formula  space group  case  method  remark  total magnetic moment per atom [μ_B/atom]  measured
MnCoNi6  P4/mmm  -  DFT (PBEsol)  -  1.13  -
Ni₆Co₃Fe₂Mn  Pmm2  in the unit cell of MnFe₂Pt₃Ni₆  DFT (PBE)  -  1.48  -
CoKO₂  Cmme  (001) in-plane biaxial strain of +3%  DFT-LDA  -  0.00  -
Rh₃Fe₃AsP₂  Pm  +2.25% strain applied along the [010] axis  DFT (PBE)  -  0.69  -
Zn₄CdYSm₂  R3̄m  -3% strain applied along the [0001] axis  DFT-LDA  -  1.49  -
ordered Cd₀.₅Zn₀.₅Mn₂O₄  F222  (001) in-plane biaxial strain of +3%  RPBE  -  0.00  -
Co₆PtFe  P4/mmm  +5.4% [001]/[100] shear strain  DFT (PBEsol)  -  1.60  -
Cd₂Co₉Ca  P4/mbm  -  DFT (PBE)  -  1.14  -
Fe2Si  P63/mmc  -  revPBE  -  1.07  -
Cu₂PtRh  P4/mmm  -  MS2  -  0.30  -
GaFe₃C  Pm3̄m  ferromagnetic  DFT-LDA  -  0.63  -
VW₂HfSi₄  Pm  -  DFT (PBEsol)  -  0.07  -
perovskite lutetium chromite  -  under an applied pressure of 6 GPa  DFT (r2SCAN)  not the ground state  0.60  -
Ru₂GdSi₂  I4/mmm  -  DFT (PBEsol)  -  1.42  saturation moment per atom = 1.4 μB (ThCr2Si2-type tetragonal, forced ferromagnetic, single crystal, 5 K, magnetization)
bcc iron  Im3̄m  -  DFT (PBEsol)  -  2.12  saturation moment per atom = 2.2 μB (bulk)
YGdN₂  P6̄m2  -  HSEsol  -  1.75  -